Simulation summary

According to RPBE+D3, the (100) surface of SrSnP (space group P4/nmm) (10.8 Å film) has a density of states within about 0.2 eV of the Fermi level of 0.332 states/eV per atom. At the PBE+D3(BJ) level, the neutral point defect Vac_S (site 1 of 2) in VSeS (space group P-6m2, hexagonal) (36-atom host supercell) shows a density of states within about 0.4 eV of the Fermi level of 0.538 states/eV per atom, a spin polarisation near the Fermi level of -14.77 %, a net spin moment of the cell of 8.246 μB and a largest spin moment on one atom of 0.700 μB. At the DFT-PBE level, a neutral Zr-on-C antisite in Zr2CS MAX phase (space group P63/mmc) (32-atom cell, from the pure elements) shows a formation energy of 9.70 eV. According to DFT (LDA), the Al3Cu2Ag (110) surface (space group P2/m, monoclinic) (7.1 Å thick film) has a density of states within about 0.2 eV of the Fermi level of 0.267 states/eV per atom. At the PET-OMat-S (machine-learned potential) level, the neutral point defect V_Al (next to 6 Al and 6 Cu) in CuAl (space group P-1, triclinic) (supercell of 30 atoms, under aluminum-rich conditions) shows a formation energy of 0.98 eV. According to DFT-PBE, the (100) surface of Mn2AlSb (space group P21) (9.9 Å film) has a density of states within about 0.2 eV of the Fermi level of 0.708 states/eV per atom, a spin polarisation near the Fermi level of -41.79 % and a largest spin moment on one atom of 3.255 μB. At the HSE03 level, the Sb4Se3Te3 (010) surface (space group C2/m, monoclinic) (8.3 Å thick film) shows an ionization potential of 5.40 eV. At the DFT-PBE level, the point defect H_O (next to 3 Ca and 3 Sr) in CaSr2O3 (space group P-3m1, trigonal) (-2.4% equibiaxial strain in (0001) ∥ cubic {111}, replacing 1 in every 12) shows a lattice constant a of 3.508 Å, a lattice constant c of 8.968 Å, a mean distance from the doped site to its 6 nearest neighbours of 2.581 Å and a change in volume per atom of 0.274 %. At the DFT-PBEsol level, a neutral Zn vacancy (site 1 of 6) in Zn3S2Se (space group Cm) (36-atom cell) shows a largest spin moment on one atom of 0.003 μB. According to optB88-vdW, the Nb3TaAsP3 (010) surface (space group Cm, monoclinic) (8.4 Å thick film) has a density of states within about 0.2 eV of the Fermi level of 0.625 states/eV per atom. At the PBEsol0 level, Zr2SrBaO6 (space group Pmn21, orthorhombic) (remark: doubtful: it includes the strain energy of another functional's geometry) shows an energy of mixing from SrZrO3 and BaZrO3 in the Pnma structure of 11.04 meV/atom. According to MACE-MPA-0+D3(BJ) (machine-learned potential), C substituting for N (site 4 of 8) in SiGe5N8 (space group Pm) (1 in 16) has a substitution energy of 2.49 eV. According to DFT (LDA), the neutral point defect V_O (site 1 of 3) in Ta2O5 (space group Cmmm, orthorhombic) (-1% biaxial strain in the (001) plane, 28-atom supercell) (remark: doubtful: the moment doesn't fit the electron count, so bands are partly filled on this k-mesh) has a net spin moment of the cell of 1.163 μB and a largest spin moment on one atom of 0.104 μB. According to DFT-PBEsol, the B2 AlNi (110) surface (4.1 Å thick film) has a density of states within about 0.2 eV of the Fermi level of 0.740 states/eV per atom. At the DFT (LDA) level, the CrNaSe2 (11-20) surface (space group R-3m, rhombohedral) (7.6 Å thick film) shows a magnetic moment of 0.75 μB/atom. According to BLYP, Pb2Sn2SeS3 (space group P4/mmm, tetragonal) has a bulk modulus of 45 GPa. At the optB88-vdW level, a 2D sheet of CdI2-type HfS2 (1 monolayer) (remark: doubtful: it includes the strain energy of another functional's geometry) shows a formation energy of -1.73 eV/atom. At the DFT-PBEsol level, the point defect C_N (site 1 of 3) in TiZrHfN3 (space group Imm2, orthorhombic) (16.7% C-doped) shows a lattice constant a of 3.145 Å, a lattice constant b of 4.469 Å, a lattice constant c of 9.428 Å, a mean distance from the doped site to its 6 nearest neighbours of 2.208 Å and a change in volume per atom of 1.252 %. According to PBE+D3(BJ), HfPI (space group P3m1, trigonal) has a highest zone-centre vibration of the computed cell of 328.6 cm⁻¹. At the r²SCAN+rVV10 level, the point defect Cr_Mo (4-fold site) in Mo5B2Si T2 phase (10% Cr-doped) shows a density of states within about 0.4 eV of the Fermi level of 0.623 states/eV per atom. As measured, bulk Ag2Se (P212121) has a band gap of 0.2 eV (polycrystal). At the HSE06@PBE level, the Ag2Se (100) surface (space group Cmcm, orthorhombic) (6.8 Å thick film) shows a calculated band gap of 1.85 eV. According to DFT-PBE, the Ga5As4Sb (100) surface (space group Imm2, orthorhombic) (4.1 Å thick film) has an ionization potential of 4.98 eV. At the DFT-r2SCAN level, the Cd2P3I (001) surface (space group C2/c, monoclinic) (7.4 Å thick film) shows a mean distance to the nearest neighbour of 2.462 Å, a distance between the film's outermost nuclei of 6.051 Å and a shortest distance between two atoms of 2.177 Å. According to DFT (LDA), the HgCd3Te4 (010) surface (space group Cm, monoclinic) (4.6 Å thick film) (remark: doubtful: it includes the strain energy of another functional's geometry) has a surface energy of 0.33 J/m2. According to DFT-PBE, the Al4PAs3 (010) surface (space group Cm, monoclinic) (6.0 Å thick film) has a calculated band gap of 0.35 eV. Experiment gives Co (Fm-3m) a mean surface energy of 2.282 J/m² (high temperature, near melting point). According to DFT-PBEsol, the Co (001) surface (space group Fm-3m, cubic) (8.7 Å thick film) has a surface energy of 2.96 J/m2. At the DFT-PBE level, the (010) surface of MgCd4STe4 (space group Cm) (4.6 Å film) shows a surface energy of 0.19 J/m2. According to DFT-PBE, the (110) surface of beta-Y2Si2O7 (space group C2/m) (16.3 Å film) has a surface energy of 0.91 J/m2. Measurements on Si (Fd-3m) find a band gap of 1.12 eV (diamond cubic, 300 K, absorptance spectroscopy with Tauc analysis). At the DFT (LDA) level, diamond cubic Si (space group Fd-3m, cubic) shows a calculated band gap of 0.46 eV. According to DFT-PBEsol, the point defect Mn_Cu (next to 6 Cu and 6 Rh) in Cu4AgRh3 (space group P3m1, trigonal) (6.25% Mn-doped) has a lattice constant a of 2.659 Å, a lattice constant c of 17.03 Å, a mean distance from the doped site to its 12 nearest neighbours of 2.628 Å and a change in volume per atom of 0.184 %. At the DFT-PBEsol level, the AlNiCoFe (110) surface (space group P4mm, tetragonal) (4.1 Å thick film) shows a work function of 4.82 eV. At the DFT-PBEsol level, AgLi3H4F8 (space group R-3m, rhombohedral) shows an elastic constant C44 of 7.51 GPa and an energy of mixing from AgHF2 and LiHF2 in the R-3m structure of 27.37 meV/atom.